Computed values

TaFeGe (Pnma, no. 62) (without spin polarization) was studied in DFT-r2SCAN, where its volume per atom equals 13.9 A^3/atom. scheelite-type CaMoO4 (I41/a) (no spin) was studied in DFT-r2SCAN, where its volume per atom equals 12.9 A^3/atom. Experiment gives CaMoO4 (I41/a) a volume of 12.98 Å³/atom (diffraction). Within DFT-r2SCAN, AlSi3C3N (Pm, no. 6) is found to have a volume per atom of 10.3 A^3/atom. Within r²SCAN+D4, As10Se3 (R-3m, no. 166) is found to have a volume per atom of 22.7 A^3/atom. Tl4Mg3F10 (I4/mmm) was studied in HSE06+D3, where its volume per atom equals 14.6 A^3/atom. AlVSe2O8 (P2_1/c, no. 14) was studied in r²SCAN+U+rVV10, where its volume per atom equals 12.3 A^3/atom. Within DFT-r2SCAN, zincblende cobalt monoxide is found to have a volume per atom of 11.4 A^3/atom. When CoO (Fm-3m) is measured, the volume is 9.65 Å³/atom (diffraction). Within DFT-r2SCAN, Fe3Co4Ge (R-3m, no. 166) is found to have a volume per atom of 11.6 A^3/atom. Within DFT-r2SCAN, Fe6Ga (R-3m) is found to have a volume per atom of 11.9 A^3/atom. LaMoO4 (C2/c) was studied in r²SCAN+rVV10, where its volume per atom equals 13.6 A^3/atom. Within DFT-r2SCAN, BWO (Bi2WO6) (Aea2, no. 41) is found to have a volume per atom of 13.9 A^3/atom. Experiment gives Bi2WO6 (Pca21) a volume of 13.53 Å³/atom (296 K, diffraction). Within DFT-r2SCAN, MgZr2Cu (P4mm, no. 99) is found to have a volume per atom of 19.9 A^3/atom. HfMoP (P4/nmm, no. 129) was studied in DFT-r2SCAN, where its volume per atom equals 17.2 A^3/atom. Within HSEsol, digallium tritelluride (Ga2Te3) (Cc, no. 9) is found to have a volume per atom of 30.7 A^3/atom. Within r²SCAN+rVV10, MgZrI6 (P-31c, no. 163) is found to have a volume per atom of 38.0 A^3/atom. NbO(AsO4) (P4/n, no. 85) was studied in DFT-r2SCAN, where its volume per atom equals 12.6 A^3/atom. Hf3InN (Pm-3m, no. 221) was studied in DFT-r2SCAN, where its volume per atom equals 17.6 A^3/atom. Bi2CuO4 (P4/ncc) was studied in r²SCAN+U, where its volume per atom equals 15.1 A^3/atom. In the lab, Bi2CuO4 (P4/ncc) shows a volume of 14.96 Å³/atom (30 K, diffraction). SmMn6Ge6 (P6/mmm, no. 191) was studied in DFT-r2SCAN, where its volume per atom equals 14.8 A^3/atom. Within r²SCAN+rVV10, Fe3Co7 (C2/m, no. 12) is found to have a volume per atom of 11.1 A^3/atom. Within DFT-r2SCAN, Ga7Te10 (R32, no. 155) is found to have a volume per atom of 32.6 A^3/atom. As measured, it has a volume of 31.10 Å³/atom (diffraction). SrLa2O4 (Cmce) was studied in DFT-HSE06, where its volume per atom equals 18.9 A^3/atom. MgCd2Te3 (Cc, no. 9) was studied in r²SCAN+rVV10, where its volume per atom equals 34.2 A^3/atom. Within DFT-r2SCAN, tantalum disilicide (TaSi2) (I4/mmm, no. 139) is found to have a volume per atom of 14.5 A^3/atom. When TaSi2 (P6422) is measured, the volume is 14.47 Å³/atom (diffraction). Within DFT-r2SCAN, scheelite-type BaMoO4 (I41/a) is found to have a volume per atom of 16.8 A^3/atom. Experimentally, it has a volume of 16.67 Å³/atom (298 K, diffraction). Within DFT-r2SCAN, W2SbAs3O12 (Pm, no. 6) is found to have a volume per atom of 13.7 A^3/atom. Within r²SCAN+rVV10, potassium pentasulfide (K2S5) (P2_12_12_1, no. 19) is found to have a volume per atom of 25.4 A^3/atom. In experiments on it, the volume is 26.66 Å³/atom (diffraction). Within DFT-r2SCAN, Zn2GaO2N (Cmc2_1, no. 36) is found to have a volume per atom of 11.8 A^3/atom. YRu4Sn6 (I-42m, no. 121) was studied in DFT-r2SCAN, where its volume per atom equals 21.0 A^3/atom. Within DFT-r2SCAN, SRO (SrRuO3) (Pnma, no. 62) is found to have a volume per atom of 12.1 A^3/atom. In experiments on it, the volume is 12.08 Å³/atom (diffraction). RhAsS (P2_13, no. 198) was studied in DFT-r2SCAN, where its volume per atom equals 16.3 A^3/atom. Within r²SCAN+U, maricite-type AgMnVO4 is found to have a volume per atom of 12.5 A^3/atom.